Benchmark for IrI3 (C2/m)

Density: lab: 7.4 g/cm³ (monoclinic) | calculated: r2SCAN+D4 7.14 g/cm³; r2SCAN+rVV10 7.26 g/cm³
Band gap: lab: 1.49 eV (powder, 295 K, diffuse reflectance) | calculated: optB86b-vdW 1.11 eV; r2SCAN+rVV10 1.42 eV; rVV10 1.00 eV; RS-DDH+SOC 2.19 eV; DFT-LDA 1.02 eV; TASK 1.73 eV; r2SCAN+D4 1.46 eV; rev-vdW-DF2 1.09 eV; DFT (r2SCAN) 1.44 eV; hybrid DFT (HSE06) 2.24 eV